Pt4SSe7 in P3m1, P substituting for Se (site 1 of 7), 1 in 21 by r2SCAN+D3(BJ) -> DOS within ~0.4 eV of E_F 0.173 states/eV per atom
orthorhombic UWC2 in Pnma by LDA (VWN) -> DOS within ~0.4 eV of E_F 0.986 states/eV per atom
ScZrRuCo in F-43m, Pd substituting for Co, 1 in 8 by r2SCAN+rVV10 -> DOS within ~0.4 eV of E_F 0.393 states/eV per atom, spin polarization near the Fermi level 19.48 %, total spin moment per cell 4.057 μ_B, maximum local spin moment 1.332 μ_B
orthorhombic YIrZn in Cmcm by HSE06 -> DOS within ~0.4 eV of E_F 0.383 states/eV per atom
trigonal HfPt4Se10 in P-3m1 by optB88-vdW -> DOS within ~0.4 eV of E_F 0.207 states/eV per atom
Zr4MoIr3 in I4/mmm, neutral Zr vacancy, 32-atom cell by r²SCAN -> DOS within ~0.4 eV of E_F 0.430 states/eV per atom
cubic Mn5Ge3 in Im-3m by LDA (VWN) -> DOS within ~0.4 eV of E_F 1.121 states/eV per atom, spin polarization near the Fermi level -14.11 %, maximum local spin moment 2.092 μ_B [measured: Mn5Ge3 (hexagonal D8_8 Mn5Si3-type, P63/mcm): ordered moment 2.6 μB (for Mn, magnetometry)]
tetragonal BaMg8Al4 in I4/mmm, gold dopant on a magnesium site (10-fold site), 1/32 substitution by r²SCAN -> DOS within ~0.4 eV of E_F 0.361 states/eV per atom
tetragonal NbMo8 in I4/mmm by HLE17 -> DOS within ~0.4 eV of E_F 0.740 states/eV per atom
trigonal Y3Pd2Zn in P-3m1, neutral vacant yttrium site (next to 4 Pd and 4 Zn), cell size N_atoms = 36 by optB88-vdW -> DOS within ~0.4 eV of E_F 0.727 states/eV per atom
VTaCSe2, bromine dopant on a selenium site (next to 3 Ta) in a sheet, 5.56% Br-doped by GAM -> DOS within ~0.4 eV of E_F 0.333 states/eV per atom
La2Au3Ag in Fmmm by PBEsol -> DOS within ~0.4 eV of E_F 0.737 states/eV per atom
ZrRh6Ge4 in P-6m2 by SCAN -> DOS within ~0.4 eV of E_F 0.443 states/eV per atom
tetragonal Sr5Ge2Si in I4/mcm, lead dopant on a silicon site, 1/4 substitution by HSE03 -> DOS within ~0.4 eV of E_F 0.397 states/eV per atom
tetragonal Zr2CuS4 in I4_1/amd, gold dopant on a copper site, 1/4 substitution by rSCAN -> DOS within ~0.4 eV of E_F 0.377 states/eV per atom
monoclinic Ge3Si4C3 in Cm by HSE06 -> DOS within ~0.4 eV of E_F 0.072 states/eV per atom